I-copper tungsten sulfide; HSE06; calculated Eg 2.34 eV [experimental value: optical gap = 2.1 eV (roughly, at an unstated temperature, by diffuse reflectance, on a powder)]